DFT results

r2SCAN+rVV10 predicts that a two-dimensional structure of 1T-palladium diselenide (space group #164) (3 layers) has a WF of 5.32 eV. Measurements on PdSe2 (puckered pentagonal layered, Pbca) find a work function of 4.88 eV (film, 20 layers, Kelvin probe force microscopy).